Relaxed structures from a DFT study of interstitial Pt in CdSe (P63mc)

They can include metastable forms and reference structures, such as a clean host or a free molecule. Learned potentials proposed many of the starting structures, and made any amorphous part.

A periodic cell (Cd24PtSe24, charge +3, net moment 1 μB), relaxed in DD-RSH-CAM with forces of up to 0.13 eV/Å left:
49
Lattice="8.6326 0 -7.0431 -4.3163 7.476 -7.0431 4.3163 7.476 7.0431" pbc="T T T"
Pt 4.335 7.664 -13.145
Cd 4.375 4.918 -10.502
Se 4.398 4.826 -7.893
Se 2.07 8.683 -7.874
Se 6.475 8.804 -7.844
Cd 6.354 13.418 -7.239
Cd 2.328 6.207 -7.085
Cd 4.234 9.921 -7.056
Cd 6.337 6.331 -7.016
Cd -0.11 9.871 -6.954
Cd 4.401 2.36 -6.858
Se -2.562 6.599 -4.688
Se 6.949 14.042 -4.686
Se 2.221 6.298 -4.458
Se 8.651 2.427 -4.45
Se 6.444 6.25 -4.398
Se 4.425 9.917 -4.428
Se 0.103 9.977 -4.356
Se 8.757 9.928 -4.297
Se 4.207 2.508 -4.248
Cd 8.608 5.059 -3.594
Cd 0.342 4.864 -3.492
Cd 4.318 5.028 -3.461
Cd 2.253 8.735 -3.473
Cd 6.581 8.72 -3.459
Cd 4.025 12.254 -3.491
Cd 2.059 1.236 -3.39
Cd 6.392 1.387 -3.415
Cd -2.033 8.89 -3.384
Cd 10.875 8.677 -3.344
Se 8.484 4.893 -0.966
Se -0.021 5.351 -0.973
Se 4.52 12.393 -0.952
Se 2.248 8.783 -0.853
Se 0.041 12.378 -0.894
Se 4.238 4.881 -0.83
Se 6.598 8.658 -0.83
Se 1.899 1.175 -0.665
Se 11.036 8.638 -0.616
Cd 2.337 13.458 -0.185
Cd -0.01 3.017 -0.019
Cd 6.374 6.177 -0.016
Cd 4.453 9.911 -0.004
Cd 2.249 6.334 0.055
Cd 0.074 9.896 0.113
Se 6.483 6.286 2.644
Se 2.181 6.237 2.696
Se 4.287 9.974 2.655
Cd 4.343 4.984 3.487

A periodic cell (Cd24PtSe24, charge +2), relaxed in DD-RSH-CAM:
49
Lattice="8.6326 0 -7.0431 -4.3163 7.476 -7.0431 4.3163 7.476 7.0431" pbc="T T T"
Pt 4.361 7.567 -13.219
Cd 4.418 4.964 -10.502
Cd 6.506 8.888 -10.493
Se 4.373 4.773 -7.882
Se 2.111 8.657 -7.917
Se 6.442 8.696 -7.882
Cd 6.533 13.36 -7.251
Cd 2.301 6.181 -7.082
Cd 4.258 9.943 -7.106
Cd 6.327 6.249 -6.971
Cd -0.115 9.755 -7.022
Cd 8.688 9.713 -6.93
Cd 4.436 2.293 -6.839
Cd 8.667 2.938 -6.798
Se -2.503 6.561 -4.74
Se 6.973 14.045 -4.67
Se 4.409 9.985 -4.451
Se 2.218 6.303 -4.446
Se 0.065 9.913 -4.428
Se 6.417 6.329 -4.345
Se 8.773 9.951 -4.301
Se 4.258 2.497 -4.227
Se 8.688 2.797 -4.202
Cd 4.109 12.371 -3.579
Cd 6.541 1.442 -3.477
Cd 0.26 4.959 -3.474
Cd 2.247 8.768 -3.505
Cd 6.56 8.811 -3.46
Cd 2.045 1.294 -3.406
Cd 4.32 5.028 -3.444
Cd 8.611 5.274 -3.395
Se 0.001 12.088 -1.062
Se 4.458 12.442 -0.996
Se -0.046 5.222 -0.91
Se 2.275 8.709 -0.879
Se 4.234 4.828 -0.807
Se 8.52 4.997 -0.783
Se 6.581 8.679 -0.826
Se 1.863 1.122 -0.702
Se 11.086 8.614 -0.614
Cd 2.143 13.348 -0.303
Cd 4.43 9.965 -0.05
Cd 6.317 6.207 0.023
Cd 2.21 6.267 0.056
Se 4.304 10.066 2.615
Se 2.186 6.345 2.704
Se 6.436 6.321 2.672
Cd 4.286 4.934 3.358
Cd 2.305 8.769 3.726

A periodic cell (Cd24PtSe24, charge +1, net moment 1 μB), relaxed in DD-RSH-CAM with forces of up to 0.13 eV/Å left:
49
Lattice="8.6326 0 -7.0431 -4.3163 7.476 -7.0431 4.3163 7.476 7.0431" pbc="T T T"
Cd 4.362 5.031 -10.596
Cd 6.424 8.723 -10.591
Se 4.291 4.992 -7.958
Se 2.103 8.736 -7.965
Se 6.437 8.748 -7.949
Cd 6.442 6.251 -7.159
Cd 2.143 6.255 -7.117
Cd 4.257 9.916 -7.057
Cd 4.325 2.531 -7.042
Cd -0.03 9.934 -7.011
Cd 8.567 9.987 -7.041
Se 6.625 6.168 -4.495
Se 2.185 6.389 -4.459
Se 4.294 2.459 -4.406
Se 8.596 2.498 -4.422
Se -2.091 6.24 -4.406
Pt 4.573 7.323 -4.4
Se 4.205 9.888 -4.405
Se -0.095 10.038 -4.384
Se 8.67 10.014 -4.402
Se 6.468 13.675 -4.395
Cd 6.462 1.223 -3.554
Cd 0.038 4.981 -3.494
Cd 4.317 12.481 -3.476
Cd 4.258 4.817 -3.373
Cd 8.783 4.889 -3.38
Cd 1.962 8.825 -3.368
Cd 6.594 8.875 -3.391
Se 2.137 1.236 -0.869
Se 0.004 4.995 -0.885
Se 10.773 8.731 -0.859
Se 4.301 12.44 -0.86
Se -0.021 12.473 -0.858
Se 4.278 4.971 -0.786
Se 8.612 4.965 -0.794
Se 2.117 8.732 -0.779
Se 6.475 8.732 -0.8
Cd -0.011 2.502 -0.027
Cd 6.447 6.228 0.01
Cd 10.778 6.244 0.007
Cd 4.3 9.965 0.027
Cd 2.143 13.702 -0.007
Cd 2.119 6.231 0.05
Se 6.476 6.198 2.654
Se 2.139 6.282 2.688
Se 4.357 9.99 2.665
Cd 6.472 8.674 3.541
Cd 4.294 5.038 3.551
Cd 2.186 8.774 3.55

A periodic cell (Cd24PtSe24), relaxed in DD-RSH-CAM:
49
Lattice="8.6326 0 -7.0431 -4.3163 7.476 -7.0431 4.3163 7.476 7.0431" pbc="T T T"
Cd 4.331 4.959 -10.514
Cd 2.188 8.642 -10.473
Cd 6.56 8.711 -10.406
Se 4.26 4.988 -7.879
Se 6.421 8.726 -7.802
Se 2.09 8.757 -7.841
Cd 6.385 6.241 -6.966
Cd 2.097 6.258 -7.039
Cd 8.614 9.94 -7.023
Cd 4.247 9.978 -7.003
Cd 6.473 13.673 -6.982
Cd -2.245 6.244 -6.919
Cd -0.14 9.946 -6.866
Se 4.399 2.46 -4.432
Se 2.248 6.211 -4.389
Se 4.356 9.978 -4.351
Se 8.607 9.964 -4.386
Se 8.64 2.431 -4.339
Se -2.142 6.207 -4.29
Se 6.528 6.189 -4.336
Se 6.482 13.664 -4.348
Se 0.102 9.957 -4.24
Cd 0.071 5.026 -3.566
Cd 4.369 4.918 -3.5
Cd 8.718 4.932 -3.527
Cd 2.26 8.677 -3.455
Cd 6.484 8.691 -3.486
Cd 0.075 12.47 -3.451
Cd 4.319 12.456 -3.434
Se 2.4 1.047 -1.162
Se 10.602 8.626 -0.979
Se 4.314 4.905 -0.863
Se 8.646 4.968 -0.879
Se -0.059 5.145 -0.931
Se 2.135 8.668 -0.818
Se 6.41 8.678 -0.837
Se -0.021 12.433 -0.82
Se 4.256 12.453 -0.801
Cd -0.303 2.631 -0.499
Cd 2.194 6.158 0.006
Cd 6.466 6.159 -0.026
Cd 4.269 9.965 -0.002
Cd 8.555 9.971 -0.016
Pt 1.48 1.557 0.981
Se 2.225 6.164 2.638
Se 6.511 6.2 2.614
Se 4.26 9.989 2.662
Cd 6.47 8.749 3.218
Cd 2.104 8.653 3.429

A periodic cell (Cd24PtSe24, charge +2, net moment 2 μB), relaxed in DD-RSH-CAM with forces of up to 0.11 eV/Å left:
49
Lattice="8.6326 0 -7.0431 -4.3163 7.476 -7.0431 4.3163 7.476 7.0431" pbc="T T T"
Se 2.156 8.721 -7.96
Se 4.3 4.96 -7.916
Se 6.436 8.697 -7.758
Cd 8.396 2.593 -7.249
Cd 6.431 6.17 -7.003
Cd 2.185 6.26 -7.044
Cd 8.632 9.931 -6.973
Cd 0.058 9.986 -7.034
Cd 4.25 9.985 -7.002
Cd 6.442 13.675 -7.021
Pt -3 8.244 -5.638
Se 8.642 2.427 -4.444
Se 4.278 2.514 -4.377
Se 6.516 6.17 -4.381
Se -2.224 6.291 -4.416
Se 2.224 6.298 -4.412
Se 0.142 10.019 -4.399
Se 4.382 9.975 -4.382
Se 8.622 9.972 -4.36
Se 6.455 13.701 -4.401
Cd 0.124 5.052 -3.567
Cd 6.388 1.203 -3.542
Cd 4.331 4.999 -3.497
Cd 8.718 5.058 -3.496
Cd 6.496 8.67 -3.506
Cd 10.75 8.705 -3.528
Cd 2.266 8.758 -3.466
Cd 4.331 12.442 -3.495
Cd 8.544 12.432 -3.494
Cd -1.838 8.899 -3.204
Se -0.021 5.049 -0.936
Se 4.306 4.97 -0.869
Se 8.617 4.956 -0.888
Se 6.429 8.684 -0.862
Se 10.669 8.668 -0.892
Se -0.098 12.379 -0.911
Se 4.371 12.418 -0.854
Se 2.154 1.234 -0.826
Se 2.127 8.71 -0.848
Cd 2.125 13.44 -0.173
Cd 2.171 6.222 -0.014
Cd 6.466 6.201 -0.003
Cd 4.29 9.917 0.013
Cd 8.545 9.956 0.012
Se 2.203 6.236 2.617
Se 6.513 6.238 2.658
Se 4.241 10.037 2.671
Cd 6.4 8.741 3.328
Cd 4.352 5.028 3.501

A periodic cell (Cd24PtSe24), relaxed in HSE06:
49
Lattice="8.6326 0 -7.0431 -4.3163 7.476 -7.0431 4.3163 7.476 7.0431" pbc="T T T"
Cd 4.264 5.053 -10.594
Se 6.424 9.063 -8.193
Se 4.155 4.852 -7.962
Se 2.137 8.734 -7.916
Cd 6.467 5.859 -7.484
Cd 6.443 13.63 -7.076
Cd 8.605 2.397 -7.015
Cd 2.142 6.279 -7.007
Cd 4.279 9.905 -6.908
Cd 8.563 9.874 -6.896
Pt 6.418 7.985 -6.056
Se 8.613 2.561 -4.395
Se -2.144 6.189 -4.412
Se 2.156 6.306 -4.387
Se 0.026 10.011 -4.438
Se 6.452 13.771 -4.424
Se 4.319 2.551 -4.349
Se 6.471 6.265 -4.33
Se 4.292 10.04 -4.268
Se 8.676 10.025 -4.279
Cd -2.151 8.709 -3.804
Cd 0.056 4.963 -3.59
Cd 2.177 1.266 -3.51
Cd 6.478 1.293 -3.509
Cd 4.284 5.057 -3.492
Cd 8.659 5.064 -3.479
Cd 2.133 8.77 -3.463
Cd -0.003 12.466 -3.455
Cd 4.321 12.541 -3.49
Cd 6.499 8.811 -3.37
Se 0.124 4.841 -0.96
Se 2.148 1.211 -0.858
Se 4.264 4.995 -0.855
Se 8.572 4.939 -0.834
Se 2.101 8.729 -0.829
Se 6.419 8.688 -0.778
Se 10.758 8.676 -0.842
Se -0.009 12.394 -0.818
Se 4.329 12.475 -0.846
Cd 4.296 2.498 -0.033
Cd 6.446 6.18 0.033
Cd 2.124 6.262 0.047
Cd 4.261 9.983 -0.008
Cd 2.133 13.665 -0.033
Cd 8.602 9.877 0.058
Se 4.335 9.96 2.632
Se 2.18 6.267 2.683
Se 6.456 6.252 2.683
Cd 2.196 8.756 3.565

A periodic cell (Cd24PtSe24), relaxed in DD-RSH-CAM:
49
Lattice="8.6326 0 -7.0431 -4.3163 7.476 -7.0431 4.3163 7.476 7.0431" pbc="T T T"
Cd 4.261 5.047 -10.6
Se 6.425 9.041 -8.19
Se 4.156 4.852 -7.964
Se 2.138 8.733 -7.915
Cd 6.465 5.872 -7.49
Cd 6.443 13.635 -7.075
Cd 8.605 2.401 -7.017
Cd 2.145 6.278 -7.006
Cd 4.281 9.91 -6.919
Cd 8.563 9.88 -6.908
Pt 6.419 7.981 -6.051
Se 8.612 2.561 -4.396
Se -2.144 6.191 -4.407
Se 2.157 6.306 -4.386
Se 0.029 10.011 -4.44
Se 6.451 13.771 -4.425
Se 4.318 2.552 -4.347
Se 6.472 6.265 -4.333
Se 4.298 10.036 -4.274
Se 8.668 10.019 -4.285
Cd -2.151 8.714 -3.799
Cd 0.056 4.963 -3.591
Cd 2.176 1.266 -3.509
Cd 6.479 1.294 -3.508
Cd 4.288 5.058 -3.494
Cd 8.656 5.062 -3.481
Cd 2.136 8.772 -3.465
Cd -0.004 12.465 -3.456
Cd 4.322 12.536 -3.49
Cd 6.497 8.804 -3.36
Se 0.122 4.844 -0.96
Se 2.147 1.211 -0.856
Se 4.264 4.997 -0.856
Se 8.573 4.941 -0.835
Se 2.101 8.729 -0.83
Se 6.42 8.687 -0.767
Se 10.757 8.678 -0.844
Se -0.008 12.397 -0.817
Se 4.331 12.476 -0.845
Cd 4.296 2.499 -0.035
Cd 6.444 6.178 0.038
Cd 2.124 6.262 0.048
Cd 4.26 9.984 -0.006
Cd 2.137 13.665 -0.028
Cd 8.605 9.88 0.059
Se 4.334 9.96 2.633
Se 2.178 6.267 2.684
Se 6.457 6.251 2.687
Cd 2.191 8.757 3.561

A periodic cell (Cd24PtSe24, charge +1, atomic moments summing to 0.8 μB), relaxed in r2SCAN+rVV10:
49
Lattice="8.6326 0 -7.0431 -4.3163 7.476 -7.0431 4.3163 7.476 7.0431" pbc="T T T"
Cd 4.327 5.01 -10.554
Cd 2.167 8.73 -10.536
Cd 6.494 8.758 -10.518
Se 4.347 4.968 -7.912
Se 2.117 8.697 -7.899
Se 6.436 8.769 -7.88
Cd 4.296 2.505 -6.992
Cd 2.201 6.207 -7.023
Cd 6.442 6.281 -7.009
Cd -0.015 9.933 -7.01
Cd 4.255 9.973 -7.014
Cd 8.652 2.712 -6.881
Cd -1.999 6.192 -6.891
Cd 8.642 9.778 -6.89
Cd 6.295 13.68 -6.914
Se 4.339 2.494 -4.377
Se 2.175 6.245 -4.391
Se 6.473 6.254 -4.376
Se -0.011 9.978 -4.403
Se 4.316 9.989 -4.381
Se 8.641 2.532 -4.293
Se -2.125 6.254 -4.3
Se 8.661 9.977 -4.302
Se 6.457 13.707 -4.314
Cd 2.153 8.739 -3.554
Cd 0.046 4.99 -3.489
Cd 4.324 4.996 -3.53
Cd 8.65 5.052 -3.519
Cd 6.466 8.739 -3.516
Cd 4.272 12.471 -3.518
Se -0.024 12.265 -0.99
Se 2.015 1.315 -0.948
Se 4.276 4.926 -0.888
Se 8.58 4.978 -0.88
Se -0.013 5.103 -0.863
Se 6.509 8.709 -0.877
Se 2.175 8.758 -0.907
Se 10.917 8.795 -0.892
Se 4.348 12.469 -0.884
Cd 6.412 6.212 -0.033
Cd 2.186 6.274 -0.031
Cd 4.346 9.969 -0.039
Se 2.15 6.276 2.607
Se 6.483 6.259 2.602
Se 4.332 10.024 2.591
Cd 4.314 5.038 3.403
Cd 6.455 8.746 3.444
Cd 2.24 8.743 3.505
Pt 4.323 7.166 6.178

A periodic cell (Cd24PtSe24, charge +1, atomic moments summing to 0.8 μB), relaxed in r2SCAN+rVV10:
49
Lattice="8.6326 0 -7.0431 -4.3163 7.476 -7.0431 4.3163 7.476 7.0431" pbc="T T T"
Pt 4.323 7.793 -11.431
Se 4.322 4.944 -7.816
Se 2.138 8.72 -7.838
Se 6.504 8.698 -7.825
Cd 6.551 13.683 -7.058
Cd 2.164 6.219 -7.018
Cd 6.489 6.198 -6.998
Cd 4.326 9.939 -7.038
Se 8.611 2.687 -4.504
Se -2.295 6.166 -4.469
Se 4.272 2.496 -4.402
Se 6.444 6.191 -4.361
Se 2.126 6.259 -4.38
Se 8.623 9.852 -4.383
Se 0.036 9.962 -4.402
Se 4.349 10.005 -4.393
Se 6.616 13.632 -4.416
Cd -0.008 5.009 -3.492
Cd 4.262 4.979 -3.494
Cd 2.206 8.75 -3.505
Cd 6.441 8.678 -3.493
Cd 4.309 12.462 -3.47
Cd 6.296 1.263 -3.389
Cd 8.646 5.176 -3.366
Cd -1.997 8.754 -3.373
Cd 8.656 12.24 -3.359
Se 2.159 1.219 -0.917
Se -0.02 4.973 -0.882
Se 4.309 4.962 -0.86
Se 2.17 8.708 -0.872
Se 6.468 8.696 -0.859
Se 10.777 8.675 -0.909
Se 0.01 12.401 -0.927
Se 4.334 12.457 -0.856
Se 8.656 4.976 -0.78
Cd -0.011 2.439 -0.111
Cd 2.132 13.68 -0.078
Cd 4.267 2.478 0.004
Cd 2.145 6.213 -0.031
Cd 6.46 6.21 0.005
Cd 8.644 9.899 0.002
Cd 0.04 9.959 0.034
Cd 4.321 9.953 -0.009
Se 2.182 6.191 2.617
Se 6.516 6.244 2.645
Se 4.276 10.008 2.633
Cd 4.354 4.983 3.486
Cd 2.185 8.673 3.496
Cd 6.416 8.739 3.491
